First-principles data

Within DFT-PBE, cubic cesium antimonide is found to have a unit cell dimension a of 9.349 Å, a theoretical density of 4.231 g/cm3, an average nearest-neighbor distance of 4.048 Å, a d_min(Sb–first shell) of 4.048 Å and a maximum first-shell Sb–neighbour separation r_max of 4.048 Å. Experimentally, it has a = 9.128 Å (powder) and a density of 4.4 g/cm³ (cubic). Within DFT-PBE, CuO6Pb2Tl2 (space group I4/mmm, #139) (under 2.5 GPa) is found to have a unit cell dimension a of 3.800 Å, a cell length c of 23.01 Å, a theoretical density of 9.825 g/cm3, an average nearest-neighbor distance of 2.107 Å, a d_min(O–first shell) of 1.900 Å and a maximum first-shell O–neighbour separation r_max of 2.076 Å. copper indium oxide (space group R-3m, #166) (under 20 GPa) was studied in DFT-PBE, where its unit cell dimension a equals 3.221 Å, its cell length c equals 14.25 Å, its theoretical density equals 8.187 g/cm3, its average nearest-neighbor distance equals 2.204 Å and its average Cu-site bond length (6 nearest neighbors) equals 2.211 Å. LiMg2 (space group P-3m1, #164) was studied in DFT-PBEsol, where its unit cell dimension a equals 3.148 Å, its cell length c equals 15.14 Å, its theoretical density equals 1.420 g/cm3, its average nearest-neighbor distance equals 3.080 Å, its d_min(Li–first shell) equals 3.039 Å and its maximum first-shell Li–neighbour separation r_max equals 3.148 Å. Within DFT-PBE, Sc5In3N8 (space group Pmm2) (+2.4% uniaxial strain along [010]) is found to have a unit cell dimension a of 3.241 Å, a b-axis length of 9.415 Å, a cell length c of 6.418 Å, a theoretical density of 5.777 g/cm3, an average nearest-neighbor distance of 2.258 Å and a d_min(N–first shell) of 2.209 Å. Within DFT-PBEsol, HfO2 (space group Pca21) (-2% biaxial strain in the (001) plane) is found to have a unit cell dimension a of 5.100 Å, a b-axis length of 4.898 Å, a cell length c of 5.090 Å, a theoretical density of 10.99 g/cm3, an average nearest-neighbor distance of 2.037 Å and a d_min(Hf–first shell) of 2.007 Å. Experiment gives unstrained HfO2 (tetragonal, P42/nmc) a density of 10 g/cm³ (high-temperature form). beta-tridymite silica (space group P63/mmc, #194) (+1.6% uniaxial strain parallel to [0001]) was studied in DFT-PBEsol, where its unit cell dimension a equals 5.237 Å, its cell length c equals 8.720 Å, its theoretical density equals 1.927 g/cm3, its average nearest-neighbor distance equals 1.613 Å, its d_min(O–first shell) equals 1.612 Å and its maximum first-shell O–neighbour separation r_max equals 1.621 Å. Measurements on unstrained SiO2 (high tridymite, P63/mmc) find a = 5.03, c = 8.22 Å (above 200 C). Measurements on unstrained SiO2 (α-tridymite (high-temperature, hexagonal), P63/mmc) find a density of 2.228 g/cm³ (at the transition temperature). Within DFT-PBEsol, AlNi2W (space group Fm-3m, #225) (under 4 GPa) is found to have a unit cell dimension a of 5.817 Å, a theoretical density of 11.08 g/cm3, an average nearest-neighbor distance of 2.519 Å, a d_min(W–first shell) of 2.519 Å, a maximum first-shell W–neighbour separation r_max of 2.519 Å and a volume change of -1.650 %. AlAsO3 (space group R3m, #160) was studied in DFT-PBE, where its unit cell dimension a equals 5.362 Å, its cell length c equals 7.034 Å, its theoretical density equals 4.263 g/cm3, its average nearest-neighbor distance equals 1.860 Å, its d_min(O–first shell) equals 1.859 Å and its maximum first-shell O–neighbour separation r_max equals 2.075 Å. GeMg2O2Se2 (space group Cm, #8) was studied in DFT-PBEsol, where its unit cell dimension a equals 10.84 Å, its b-axis length equals 9.210 Å, its cell length c equals 5.604 Å, its theoretical density equals 3.696 g/cm3, its average nearest-neighbor distance equals 2.001 Å and its angle between the a and c axes of the conventional cell equals 91.80 °. CdO8W2Zn (space group P2, #3) (+3% uniaxial strain parallel to [010]) was studied in DFT-PBEsol, where its unit cell dimension a equals 4.795 Å, its b-axis length equals 6.018 Å, its cell length c equals 4.965 Å, its theoretical density equals 7.806 g/cm3, its average nearest-neighbor distance equals 1.893 Å and its d_min(Cd–first shell) equals 2.194 Å. BaO3Sr2 (space group P-3m1, #164) (-1% uniaxial strain parallel to [0001]) was studied in DFT-PBEsol, where its unit cell dimension a equals 3.717 Å, its cell length c equals 9.040 Å, its theoretical density equals 5.535 g/cm3, its average nearest-neighbor distance equals 2.605 Å, its d_min(Ba–first shell) equals 2.694 Å and its maximum first-shell Ba–neighbour separation r_max equals 2.694 Å. Within DFT (LDA), AlAs6Ga6InP2 (space group Cm, #8) is found to have a unit cell dimension a of 13.76 Å, a b-axis length of 7.931 Å, a cell length c of 7.947 Å, a theoretical density of 5.022 g/cm3, an average nearest-neighbor distance of 2.401 Å and an angle between the a and c axes of the conventional cell of 125.2 °. Within DFT-PBE, AlCr4CuS8 (space group F-43m, #216) (under 6 GPa) is found to have a unit cell dimension a of 9.773 Å, a theoretical density of 3.949 g/cm3, an average nearest-neighbor distance of 2.273 Å, a d_min(S–first shell) of 2.248 Å, a maximum first-shell S–neighbour separation r_max of 2.404 Å and a volume change of -5.581 %. Experimentally, AlCr4CuS8 (F-43m) at ambient pressure has a = 9.941 Å (300 K, synchrotron powder XRD). cubic perovskite lanthanum aluminate was studied in DFT-PBE, where its unit cell dimension a equals 3.817 Å, its theoretical density equals 6.387 g/cm3, its average nearest-neighbor distance equals 2.067 Å, its d_min(O–first shell) equals 1.908 Å and its maximum first-shell O–neighbour separation r_max equals 1.908 Å. Experiment gives LaAlO3 (Pm-3m) a = 3.78 Å (perovskite). Experiment gives LaAlO3 (perovskite, R-3c) a density of 6.532 g/cm³ (from unit-cell volume). Within DFT-PBEsol, spinel magnesium gallate (space group Fd-3m, #227) is found to have a unit cell dimension a of 8.365 Å, a theoretical density of 5.169 g/cm3, an average nearest-neighbor distance of 1.981 Å, a d_min(Mg–first shell) of 1.972 Å and a maximum first-shell Mg–neighbour separation r_max of 1.972 Å. In the lab, MgGa2O4 (Fd-3m) shows a = 8.3 Å (H1_1 (spinel type), diffraction) and a density of 5.298 g/cm³ (spinel, X-ray density). Within DFT (LDA), CHf2N2Zr (space group Imm2, #44) ((001) in-plane biaxial strain of -1%) is found to have a unit cell dimension a of 3.170 Å, a b-axis length of 4.474 Å, a cell length c of 9.681 Å, a theoretical density of 11.81 g/cm3, an average nearest-neighbor distance of 2.231 Å and a d_min(Zr–first shell) of 2.237 Å. Within DFT-PBEsol, CdO3Zn2 (space group Cm, #8) (+3% uniaxial strain parallel to [100]) is found to have a unit cell dimension a of 12.53 Å, a b-axis length of 3.302 Å, a cell length c of 7.963 Å, a theoretical density of 6.066 g/cm3, an average nearest-neighbor distance of 2.007 Å and a d_min(Zn–first shell) of 1.952 Å. MoN2Nb (space group P-3m1, #164) (-3% uniaxial strain parallel to [0001]) was studied in DFT-PBEsol, where its unit cell dimension a equals 2.888 Å, its cell length c equals 5.545 Å, its theoretical density equals 8.989 g/cm3, its average nearest-neighbor distance equals 2.160 Å, its d_min(Nb–first shell) equals 2.186 Å and its maximum first-shell Nb–neighbour separation r_max equals 2.186 Å. Within DFT-PBE, Ni7Al2Ga2 (space group P-6m2) is found to have a unit cell dimension a of 4.010 Å, a cell length c of 9.857 Å, a theoretical density of 7.309 g/cm3 and an average nearest-neighbor distance of 2.377 Å. CoCu (space group R-3m) was studied in DFT-PBE, where its unit cell dimension a equals 2.496 Å, its cell length c equals 12.72 Å, its theoretical density equals 8.890 g/cm3, its average nearest-neighbor distance equals 2.496 Å, its d_min(Co–first shell) equals 2.496 Å and its maximum first-shell Co–neighbour separation r_max equals 2.563 Å. CsF5KMn (space group C2/m, #12) was studied in PBE+U, where its unit cell dimension a equals 14.18 Å, its b-axis length equals 6.050 Å, its cell length c equals 7.918 Å and its angle between the a and c axes of the conventional cell equals 120.2 °. Within DFT-PBE, CuGaPCl (space group I212121) is found to have a unit cell dimension a of 5.649 Å, a b-axis length of 5.789 Å, a cell length c of 10.73 Å, a theoretical density of 3.778 g/cm3, an average nearest-neighbor distance of 2.316 Å and a d_min(P–first shell) of 2.214 Å. Ge2TiV (space group Pmmm, #47) was studied in DFT-PBEsol, where its unit cell dimension a equals 3.500 Å, its b-axis length equals 3.749 Å, its cell length c equals 4.502 Å, its theoretical density equals 6.862 g/cm3, its average nearest-neighbor distance equals 2.564 Å and its d_min(Ge–first shell) equals 2.564 Å. Within DFT-PBEsol, PdIn (space group Pm-3m) (at 5 GPa) is found to have a unit cell dimension a of 3.213 Å, a theoretical density of 11.07 g/cm3, an average nearest-neighbor distance of 2.783 Å, a d_min(In–first shell) of 2.783 Å, a maximum first-shell In–neighbour separation r_max of 2.783 Å and a volume change of -3.265 %. As measured, PdIn (Pm-3m) at ambient pressure has a = 3.243 Å. Within DFT-PBEsol, GeSi (space group Cm, #8) is found to have a unit cell dimension a of 14.59 Å, a b-axis length of 3.914 Å, a cell length c of 6.776 Å, a theoretical density of 3.904 g/cm3, an average nearest-neighbor distance of 2.388 Å and an angle between the a and c axes of the conventional cell of 117.6 °. FeMnNiO4 (space group Imma, #74) (-0.8% uniaxial strain parallel to [100]) was studied in DFT-PBEsol, where its unit cell dimension a equals 5.833 Å, its b-axis length equals 5.778 Å, its cell length c equals 8.165 Å, its theoretical density equals 5.635 g/cm3, its average nearest-neighbor distance equals 1.908 Å and its d_min(Fe–first shell) equals 1.874 Å. Within DFT-PBE, Al2BiLuO6 (space group R3, #146) ((0001) in-plane biaxial strain of +1.2%) is found to have a unit cell dimension a of 5.406 Å, a cell length c of 13.11 Å, a theoretical density of 8.015 g/cm3, an average nearest-neighbor distance of 2.001 Å, a d_min(Al–first shell) of 1.903 Å and a maximum first-shell Al–neighbour separation r_max of 1.999 Å. Within PBE+D3(BJ), B4N3P (space group P3m1, #156) is found to have a unit cell dimension a of 2.546 Å and an average nearest-neighbor distance of 1.577 Å. Within PBE+D3(BJ), BeBrCl (space group Pbam) (-3% uniaxial strain along [001]) is found to have a unit cell dimension a of 5.396 Å, a b-axis length of 10.35 Å, a cell length c of 5.177 Å, a theoretical density of 2.856 g/cm3, an average nearest-neighbor distance of 2.073 Å and a d_min(Br–first shell) of 2.179 Å. SrZr3O6 (space group R32) (at 5 GPa) was studied in DFT-PBEsol, where its unit cell dimension a equals 5.885 Å, its cell length c equals 12.63 Å, its theoretical density equals 6.014 g/cm3, its average nearest-neighbor distance equals 2.091 Å, its d_min(O–first shell) equals 2.031 Å and its maximum first-shell O–neighbour separation r_max equals 2.226 Å. CN6SiW8 (space group Fmm2, #42) was studied in DFT-PBEsol, where its unit cell dimension a equals 5.815 Å, its b-axis length equals 5.816 Å, its cell length c equals 20.35 Å, its theoretical density equals 15.39 g/cm3, its average nearest-neighbor distance equals 2.198 Å and its d_min(C–first shell) equals 2.264 Å.